Calculated properties

Formula, Symmetry, System, experiment, Method, V/N [Å³ per atom]
Ni3AlSn, R-3m, -, -, DFT (r2SCAN), 12.8
As₆Mo₂SnSr, P3̄m1, -, -, DFT (r2SCAN), 22.4
BiFe₂O₆Sb, R3, -, -, r2SCAN+U, 12.9
GdInO₂, P3̄m1, -, -, DFT (r2SCAN), 16.8
Cr₂GaNaO₄, P3̄m1, -, -, r2SCAN+U, 10.7
CdNiO₂, R3̄m, -, -, DFT (r2SCAN), 10.9
Mn2NbGa, Fm-3m, -, -, r2SCAN+rVV10, 14.8
CNb₂S₄Sr₃, P2/c, -, -, DFT (r2SCAN), 22.8
CoCuMgO₃, P4/nmm, -, -, r2SCAN+U, 9.4
Zn2ZrTiTe6, Pm, no spin, -, r2SCAN+rVV10, 28.6
O₅Y₄, I2₁2₁2₁, -, -, r2SCAN+rVV10, 16.6
Al₃Si, Pmma, -, -, DFT (r2SCAN), 17.1
FeGa2Al, P21/c, -, -, DFT (r2SCAN), 15.4
AgFeLiNbO₅, C2, -, -, DFT (r2SCAN), 12.1
Co₂Ge₂PdPt, Amm2, -, -, DFT-PBEsol, 13.3
MgMo2O7, P21/c, -, volume 15.68 Å³/atom (diffraction), DFT (r2SCAN), 15.8
LaLiO₂, P4/mmm, -, -, DFT (r2SCAN), 12.9
B₂Ta₇, Pmmn, -, -, DFT (r2SCAN), 15.1
Ba₃Bi₄Sn₃, R3̄m, -, -, DFT (r2SCAN), 37.9
NbO₄Zr, C2/m, -, -, DFT (r2SCAN), 11.8
PbFCl-type strontium fluoroiodide, -, -, -, r2SCAN+rVV10, 26.4
BCT-zinc(II) oxide, -, -, "ZnO (P63mc): volume 11.90 Å³/atom (293 K, diffraction)", DFT (r2SCAN), 12.3
CaSbSi₂, P4/nmm, -, -, DFT (r2SCAN), 24.2
CoAl2Si2, C2/m, -, -, DFT (r2SCAN), 13.9